Simulation summary

| crystal | space group | system | measured | theory | remark | result |
|---|---|---|---|---|---|---|
| Li2PbMgP2O8 | P-3 | - | - | PBE | without LO-TO splitting | highest phonon wavenumber at q = 0 (without LO–TO splitting) 1024 1/cm |
| cubic ZrO2 | Fm-3m | - | - | LDA | - | electron band mass 0.71 m₀ |
| SnGe2N4 | Pm | -2.25% uniaxial strain along [100], other dimensions held | - | PBE | - | electron band mass 0.19 m₀ |
| SbAlO3 | R3m | - | - | LDA | - | formation energy per atom -2.3 eV atom⁻¹ |
| SbTaC2 | R3m | - | - | r2SCAN+rVV10+SOC | - | computed minimum direct band gap 1.566 eV |
| ordered In0.5Ga0.5S0.5Se0.5 | P3m1 | (0001)-plane biaxial strain: +3.6% | - | MACE-MPA-0+D3(BJ) (machine-learned potential) | - | strain energy 20.33 meV atom⁻¹; mean in-plane stress (negative in compression) 3.277 GPa |
| PbSe | - | 2D sheet | - | SevenNet-l3i5 (machine-learned potential) | - | average in-plane Young's modulus of the sheet 38.93 N/m |
| Zn2NCl | R3m | - | - | PBE+D3 | - | volume 17 Å3/atom |
| Hf2Ti3TaN6 | Cm | - | - | WC | - | computed band-gap energy 0.0 eV |
| ordered Cs0.2Na0.8 | Immm | - | - | LDA | doubtful | total density of states (TDOS) at EF 0.575 states/eV per atom |
| BaTb2Mn2O7 | C2/m | - | - | PBE+U | - | formation energy per atom -3.0 eV atom⁻¹ |
| CsCl-type RuSi | Pm-3m | -3% uniaxial strain along [110] | - | PBE | - | frequency of the lowest Γ-point optical mode (negative values denote imaginary frequencies) 167.8 1/cm |
| AuSn2 | I4/mmm | -1.2% biaxial strain in the (001) plane | unstrained AuSn2 (Pbca): band gap 0 eV (a metal, no gap) | revPBE | - | computed band-gap energy 0.0 eV |
| GaAlPSb | Pmm2 | - | - | GW (G0W0 from PBE) | doubtful: the step to a band edge, which was taken from another method's bands, may not hold here | computed band-gap energy 0.9 eV |
| SnMgSiGeN4 | Cm | (001)-plane biaxial strain: +2% | - | mBJ | - | computed minimum direct band gap 2.847 eV |
| LaNbO4 | P2/c | - | LaNbO4 (monoclinic fergusonite, C2/c): band gap 4.35 eV (powder, UV-vis diffuse reflectance) | AM05 | - | computed band-gap energy 3.3 eV |
| Ga7P6As | Imm2 | - | - | LDA | - | harmonic average of the effective mass of holes over crystal directions 0.183 m₀ |
| RbW2O6 | Fd-3m | (001)-plane biaxial strain: -0.8% | - | LDA | doubtful: the average over energy may be far from the value at the Fermi level itself, and can even change the other way | density of electronic states g(E) within roughly 0.4 eV on either side of the Fermi level 0.503 states/eV per atom |
| ordered Sn0.2Si0.8C | I-4m2 | - | - | LDA | doubtful: it includes the strain energy of another functional's geometry | formation energy per atom 0.0 eV atom⁻¹ |
| GeSi4 | Cm | - | - | PBE | - | computed minimum direct band gap 0.927 eV |
| Ag2In3 | C2/m | - | - | PBEsol | - | frequency of the lowest Γ-point optical mode (negative values denote imaginary frequencies) 33.89 1/cm |
| TiSi2O6 | C2 | - | - | PBEsol | - | harmonic average of the effective mass of holes over crystal directions 2.696 m₀ |
| SnHfS2Se2 | P2/m | - | - | PBE+D3(BJ) | - | a-axis lattice constant 5.955 angstrom; b-axis lattice constant 3.693 angstrom; c lattice constant 6.453 angstrom; mass density 6.077 g/cm3; average nearest-neighbor distance ⟨dNN⟩ 2.603 angstrom; conventional unit-cell parameter β 91.59 deg |
| Co2NiGe2Si | P3m1 | - | - | MACE-MPA-0 (machine-learned potential) | doubtful: it relaxed to a cell whose proportions differ from the given one's by over 8% | formation energy per atom -0.1 eV atom⁻¹ |